Calculated properties

PBE+D3(BJ) gives VZrAs2Cl2 in Pm an a-axis lattice constant of 6.019 Å, a b-axis length of 3.449 Å, a unit-cell edge length c of 6.037 Å, a theoretical density of 4.809 g/cm³, an avg. NN distance r_NN of 2.496 Å and a lattice angle β of the conventional cell of 90.79 degrees.

GGA-PBE gives the P_O defect in rutile TiO2 in P42/mnm (substituted fraction x = 1/16) an a-axis lattice constant of 4.911 Å, a unit-cell edge length c of 2.963 Å, an average of the 3 shortest interatomic distances from the doping site of 2.422 Å and a ΔV/V (per-atom volumes) of 10.71 %.

GGA-PBEsol gives the Si_Al defect (10-fold site) in Al4CuRu in R-3m (substituted fraction x = 1/16) an a-axis lattice constant of 4.008 Å, a unit-cell edge length c of 20.64 Å, an average of the 10 shortest interatomic distances from the doping site of 2.734 Å and a ΔV/V (per-atom volumes) of -1.744 %.

r²SCAN gives Li3AsO4 in Pmn21 an a-axis lattice constant of 6.250 Å, a b-axis length of 5.366 Å and a unit-cell edge length c of 4.943 Å. As measured, it has a = 6.276 Å (powder X-ray diffraction, on the paper's own axes).

PBE+D3(BJ) predicts that Sb2Te3 in C2/m has an a-axis lattice constant of 7.398 Å, a b-axis length of 4.260 Å, a theoretical density of 6.488 g/cm³, an avg. NN distance r_NN of 3.027 Å and an average distance from Sb to its 6 nearest neighbors of 3.074 Å. As measured, Sb2Te3 (R-3m) has a density of 6.5 g/cm³ (300 K).

GGA-PBE gives Co substituting for Fe in L12 Fe3Pt in Pm-3m (16.7% Co) an a-axis lattice constant of 3.720 Å, an average of the 12 shortest interatomic distances from the doping site of 2.630 Å and a ΔV/V (per-atom volumes) of -0.993 %.

GGA-PBEsol predicts that the O_N defect in WN in P63mc (substituted fraction x = 1/18) has an a-axis lattice constant of 2.877 Å, a unit-cell edge length c of 6.436 Å, an average of the 4 shortest interatomic distances from the doping site of 2.102 Å and a ΔV/V (per-atom volumes) of -0.094 %.

GGA-PBEsol gives GaInN2 in P3m1 (at a (0001) biaxial strain of +1%, indices referred to the ordered structure's axes) an a-axis lattice constant of 3.388 Å and a unit-cell edge length c of 5.468 Å.

r²SCAN predicts that ullmannite-type PdSbS has an a-axis lattice constant of 6.242 Å. Measurements on it find a = 6.185 Å.

GGA-PBE predicts that the Al_Ge defect in GeSi2O6 in C2 (substituted fraction x = 1/4) has an a-axis lattice constant of 8.900 Å, a b-axis length of 5.020 Å, a unit-cell edge length c of 5.589 Å, an average of the 4 shortest interatomic distances from the doping site of 1.752 Å and a ΔV/V (per-atom volumes) of 1.634 %.

GGA-PBEsol gives Cr substituting for V in Ta2VO6 in P42/mnm (1 in 4) (remark: not the ground state) an a-axis lattice constant of 4.755 Å, a unit-cell edge length c of 8.970 Å, an average of the 6 shortest interatomic distances from the doping site of 2.017 Å and a ΔV/V (per-atom volumes) of -0.607 %.

DFT-LDA predicts that InSb-I has an a-axis lattice constant of 6.450 Å, a theoretical density of 5.855 g/cm³, an avg. NN distance r_NN of 2.793 Å and a closest atom–atom distance of 2.793 Å. As measured, it has a = 6.479 Å (298 K) and a density of 5.775 g/cm³ (cubic, 300 K).

r²SCAN+D3(BJ) gives the Cl_Te defect (site 1 of 3) in ZrHf2Se3Te3 in P3m1 (x_Cl = 16.7%) an a-axis lattice constant of 3.812 Å, a unit-cell edge length c of 19.35 Å, an average of the 3 shortest interatomic distances from the doping site of 2.690 Å and a ΔV/V (per-atom volumes) of -2.706 %.

DFT-LDA gives CrCo2Si in Fm-3m an a-axis lattice constant of 5.525 Å.

r²SCAN gives HgPt3 in Pm-3m an a-axis lattice constant of 4.040 Å, a theoretical density of 19.80 g/cm³, an avg. NN distance r_NN of 2.856 Å and a closest atom–atom distance of 2.856 Å.

GGA-PBEsol predicts that C substituting for N (next to 4 Hf and 2 Ti) in Hf2ZrTiN4 in Pmmm (25% C) has an a-axis lattice constant of 3.185 Å, a b-axis length of 4.445 Å, a unit-cell edge length c of 6.341 Å, an average of the 6 shortest interatomic distances from the doping site of 2.219 Å and a ΔV/V (per-atom volumes) of 2.049 %.